First-principles data

Experiment gives MnCoRhGe (F-43m) a saturation moment per atom of 1.225 μB (LiMgPdSn-type (Y-type) cubic Heusler, 5 K, vibrating sample magnetometry up to 50 kOe). DFT (r2SCAN) gives cubic MnCoRhGe (space group F-43m, #216) a largest atomic moment of 3.53 μB, a magnetisation of 1.15 T, a size of the spin polarisation at Fermi level of 73 % and a lead of parallel spins over the best other order of 117 meV per magnetic atom. DFT (r2SCAN) predicts that Cs3NiCoO5 (space group P21/m) (remark: the magnetic order is undecided) has a largest atomic moment of 2.74 μB, a magnetisation of 0.05 T, a size of the spin polarisation at Fermi level of 56 % and a lead of parallel spins over the best other order of -196.5 meV per magnetic atom. r²SCAN+rVV10 gives rhombohedral MnZrTe3 (space group R-3, #148) a largest atomic moment of 4.32 μB, a magnetisation of 0.00 T and a lead of parallel spins over the best other order of -34 meV per magnetic atom. r²SCAN+U+rVV10 gives trigonal AgMnRuBr6 (space group P312, #149) (remark: the magnetic order is undecided) a largest atomic moment of 4.55 μB, a magnetisation of 0.00 T, a size of the spin polarisation at Fermi level of 0.0 % and a lead of parallel spins over the best other order of -2 meV per magnetic atom. r²SCAN+U predicts that orthorhombic CdMn2Cl6 (space group Pnnm, #58) has a largest atomic moment of 4.50 μB, a magnetisation of 0.00 T and a lead of parallel spins over the best other order of -14 meV per magnetic atom. DFT (r2SCAN) gives rhombohedral MgFeO3 (space group R3, #146) a largest atomic moment of 3.57 μB, a magnetisation of 0.00 T and a lead of parallel spins over the best other order of -58.8 meV per magnetic atom. DFT (r2SCAN) predicts that monoclinic CoNiPt4 (space group C2/m, #12) has a largest atomic moment of 2.22 μB, a magnetisation of 0.63 T, a size of the spin polarisation at Fermi level of 48 % and a lead of parallel spins over the best other order of 54 meV per magnetic atom. DFT (r2SCAN) gives YMnRh2 (space group Fm-3m) a largest atomic moment of 4.13 μB, a magnetisation of 0.81 T, a size of the spin polarisation at Fermi level of 15 % and a lead of parallel spins over the best other order of 39 meV per magnetic atom. r²SCAN+rVV10 gives orthorhombic CsLaMnSe3 (space group Cmcm, #63) a largest atomic moment of 4.17 μB, a magnetisation of 0.00 T and a lead of parallel spins over the best other order of -42 meV per magnetic atom. hybrid DFT (HSE06) gives monoclinic RbFe(O2)(S2O6) (space group P2/m, #10) a largest atomic moment of 3.54 μB, a magnetisation of 0.32 T and a lead of parallel spins over the best other order of 337 meV per magnetic atom. DFT (r2SCAN) gives cubic YMn7O12 (space group Im-3, #204) a largest atomic moment of 3.43 μB, a magnetisation of 1.61 T and a size of the spin polarisation at Fermi level of 100 %. r²SCAN+U gives hexagonal PbFe2O4 (space group P6322, #182) a largest atomic moment of 3.60 μB, a magnetisation of 0.00 T and a lead of parallel spins over the best other order of -373.3 meV per magnetic atom. r²SCAN+U gives PbNiO3 (space group R3c) a largest atomic moment of 1.67 μB, a magnetisation of 0.00 T and a lead of parallel spins over the best other order of -45 meV per magnetic atom. As measured, NaMnF4 (P21/c) has an ordered moment of 3.5 μB (for Mn, 4 K, neutron powder diffraction). r²SCAN+U+rVV10 gives monoclinic NaMnF4 (space group C2/c, #15) a largest atomic moment of 3.24 μB, a magnetisation of 0.00 T and a lead of parallel spins over the best other order of -1 meV per magnetic atom. DFT (r2SCAN) gives tetragonal Sr3FeO5 (space group P4/mmm, #123) (remark: the magnetic order is undecided) a largest atomic moment of 3.08 μB, a magnetisation of 0.35 T, a size of the spin polarisation at Fermi level of 39 % and a lead of parallel spins over the best other order of 4 meV per magnetic atom. r²SCAN+U gives Yb2VO4 (space group Pbca) a largest atomic moment of 1.57 μB, a magnetisation of 0.13 T and a size of the spin polarisation at Fermi level of 100 %. DFT (r2SCAN) gives triclinic Li3MnFe4O8 (space group P1, #1) a largest atomic moment of 3.62 μB, a magnetisation of 0.26 T and a lead of parallel spins over the best other order of -288 meV per magnetic atom. DFT (r2SCAN) predicts that tetragonal Nb4FeSi (space group P4/mcc, #124) has a largest atomic moment of 1.86 μB, a magnetisation of 0.00 T, a size of the spin polarisation at Fermi level of 0.0 % and a lead of parallel spins over the best other order of -19 meV per magnetic atom. r²SCAN+rVV10 gives hexagonal ThMn6Sn6 (space group P6/mmm, #191) a largest atomic moment of 3.74 μB, a magnetisation of 0.00 T, a size of the spin polarisation at Fermi level of 0.0 % and a lead of parallel spins over the best other order of -17 meV per magnetic atom. DFT (PBE) predicts that cubic PaUTc2 (space group Fm-3m, #225) has a largest atomic moment of 1.35 μB, a magnetisation of 0.24 T, a size of the spin polarisation at Fermi level of 45 % and a lead of parallel spins over the best other order of 32 meV per magnetic atom. r²SCAN+U predicts that tetragonal NaLaV2O6 (space group P4mm, #99) has a largest atomic moment of 0.96 μB, a magnetisation of 0.00 T, a size of the spin polarisation at Fermi level of 0.0 % and a lead of parallel spins over the best other order of -6 meV per magnetic atom. r²SCAN+U+rVV10 predicts that tetragonal SrCoO2 (space group I-42d, #122) has a largest atomic moment of 2.46 μB, a magnetisation of 0.00 T and a lead of parallel spins over the best other order of -13 meV per magnetic atom. DFT (r2SCAN) gives tetragonal Mg2TiF6 (space group P42/mnm, #136) (remark: the magnetic order is undecided) a largest atomic moment of 1.38 μB, a magnetisation of 0.22 T and a lead of parallel spins over the best other order of 0.0 meV per magnetic atom. DFT (r2SCAN) predicts that orthorhombic VAu5Ga2 (space group Pmc21, #26) has a largest atomic moment of 2.42 μB, a magnetisation of 0.24 T and a size of the spin polarisation at Fermi level of 8 %. r²SCAN+U gives tetragonal SrMnO2 (space group I-42d, #122) a largest atomic moment of 4.00 μB, a magnetisation of 0.00 T and a lead of parallel spins over the best other order of -60.2 meV per magnetic atom. DFT (r2SCAN) gives tetragonal Ba2MnSbO6 (space group I4/mmm, #139) a largest atomic moment of 3.28 μB, a magnetisation of 0.35 T and a lead of parallel spins over the best other order of 14 meV per magnetic atom. DFT (r2SCAN) predicts that cubic Li2ZrAu (space group F-43m, #216) has a largest atomic moment of 0.23 μB, a magnetisation of 0.12 T, a size of the spin polarisation at Fermi level of 12 % and a lead of parallel spins over the best other order of 9 meV per magnetic atom. DFT (PBE) predicts that cubic Mg3CrS4 (space group Pm-3m, #221) has a largest atomic moment of 3.51 μB, a magnetisation of 0.33 T, a size of the spin polarisation at Fermi level of 100 % and a lead of parallel spins over the best other order of 82 meV per magnetic atom. DFT (r2SCAN) predicts that LiMnP (space group P4/nmm) has a largest atomic moment of 3.55 μB, a magnetisation of 0.00 T and a lead of parallel spins over the best other order of -433 meV per magnetic atom. In experiments on Li2CoCl4 (Cmmm), the ordered moment is 2.1 μB (for Co, 1.5 K, zero-field neutron powder diffraction) and the saturation moment per atom is 0.34 μB (powder, in a saturating field, 2.5 K, SQUID magnetisation at 70 kOe). DFT (r2SCAN) predicts that orthorhombic Li2CoCl4 (space group Cmmm, #65) has a largest atomic moment of 2.61 μB, a magnetisation of 0.00 T and a lead of parallel spins over the best other order of -2 meV per magnetic atom. DFT (r2SCAN) gives tetragonal CsMoF4 (space group P4/mmm, #123) a largest atomic moment of 1.65 μB, a magnetisation of 0.00 T and a lead of parallel spins over the best other order of -103 meV per magnetic atom. DFT (r2SCAN) predicts that orthorhombic CuCo2O4 (copper cobaltite) (space group Imma, #74) (remark: the magnetic order is undecided) has a largest atomic moment of 2.35 μB and a magnetisation of 0.00 T.